Q: What does r²SCAN with spin-orbit coupling in second variation give for Fe2AlGe in Fm-3m?
A: The r2SCAN orbital moment on the atom with the largest magnetic moment is 0.036 Bohr magnetons.

Task: estimate the DFT-r2SCAN result for LaThCo4B4 in P4/mmm.
Answer: bulk modulus B 161 GPa

Q: What does DFT-r2SCAN give for CrB-type YCo in Cmcm?
A: The net magnetic moment μ is 0.0 μB per atom.
Experimentally, YCo (amorphous) has a saturation moment per atom of 0.3 μB (film, 4.2 K).

Task: estimate the DFT-r2SCAN result for Ca7B2 in P63/m.
Answer: cell volume per atom 35 Å3/atom

Task: estimate the r²SCAN+U result for TiTaO4 in P21/c (remark: the magnetic order is undecided).
Answer: largest atomic magnetic moment 0.67 Bohr magnetons, J_s 0.15 T and energy of the lowest non-ferromagnetic order relative to the ferromagnetic state 0.0 meV per magnetic atom

Task: estimate the DFT-HSE06 result for CsMg(BF4)3 in R-3.
Answer: computed VBM–CBM gap 9.8 eV

Task: estimate the r²SCAN+rVV10 result for Mo2SiO7 in C2.
Answer: net magnetic moment μ 0.0 μB per atom

Task: estimate the r²SCAN+U+rVV10 result for NiMo2Cl8 in C2/m.
Answer: largest atomic magnetic moment 1.95 Bohr magnetons, J_s 0.00 T and energy of the lowest non-ferromagnetic order relative to the ferromagnetic state -18 meV per magnetic atom

Q: What does DFT-PBEsol give for MnTh2N3 in Immm?
A: The largest atomic magnetic moment is 1.71 Bohr magnetons, the J_s is 0.00 T, the absolute DOS spin polarization at E_F is 0.00 % and the energy of the lowest non-ferromagnetic order relative to the ferromagnetic state is -192 meV per magnetic atom.

Task: estimate the r²SCAN+rVV10 result for Ge3SiTe5 in P21/c.
Answer: crystal density 5.45 g cm⁻³, signed distance to the hull of all other phases (positive above) 7 meV per atom, atomization energy per atom 3.35 eV atom⁻¹ and total density of states (TDOS) at E_F 0.03 per eV per atom

Task: estimate the a learned potential, on a structure that the potential relaxed and DFT didn't result for SbO2 in I212121.
Answer: equilibrium volume V_0 from ML force field relaxation only (no DFT relaxation) 17.17 Å3/atom, formation energy from a machine-learning potential on its own relaxed structure without DFT relaxation -1.265 eV atom⁻¹ and MLP-predicted formation energy with respect to competing phases for a structure relaxed by the MLP only, without DFT 335 meV per atom
In experiments on SbO2 (Pna21), the volume is 12.83 Å³/atom (diffraction) and the formation enthalpy is -453.6 kJ/mol (298 K, Kubaschewski thermochemical tables).

Task: estimate the LAK result for RbNa2P in Fm-3m.
Answer: cell volume per atom 24 Å3/atom

Task: estimate the DFT-r2SCAN result for In2GeO2 in P-421m.
Answer: cell volume per atom 20 Å3/atom

Task: estimate the DFT-r2SCAN result for the (10-10) surface of ScCrS3 in P6322.
Answer: ionisation energy 5.4 eV

Q: What does DFT-r2SCAN give for LaO2 in C2/m (remark: the magnetic order is undecided)?
A: The net magnetic moment μ is 0.1 μB per atom.

Task: estimate the r²SCAN+rVV10 result for RbCaSb in P4/nmm.
Answer: net magnetic moment μ 0.0 μB per atom

Task: estimate the G0W0 with spin-orbit coupling result for AgTaS3 in P31.
Answer: computed VBM–CBM gap 1.6 eV

Task: estimate the DFT-r2SCAN result for ReFeNi2 in P-1.
Answer: cell volume per atom 12 Å3/atom

Q: What does r²SCAN+U give for KMnFe4O8 in P21/c?
A: The shear modulus of elasticity is 47 GPa and the Young's modulus is 126 GPa.

Q: What does DFT-r2SCAN give for YV5Co3 in Pmm2?
A: The formation enthalpy is -0.1 eV atom⁻¹.

Task: estimate the DFT-r2SCAN result for Sc4MgSi2 in P4/mmm.
Answer: crystal density 3.05 g cm⁻³, signed distance to the hull of all other phases (positive above) 190 meV per atom, atomization energy per atom 4.32 eV atom⁻¹ and total density of states (TDOS) at E_F 0.52 per eV per atom

Q: What does DFT-r2SCAN give for InVMo2Se6 in P3m1?
A: The formation enthalpy is -0.7 eV atom⁻¹.

Q: What does DFT-r2SCAN give for LiZn2FeS4 in Pmc21?
A: The formation enthalpy is -0.9 eV atom⁻¹.

Task: estimate the DFT-r2SCAN result for LaY2GaO6 in P21.
Answer: computed VBM–CBM gap 4.1 eV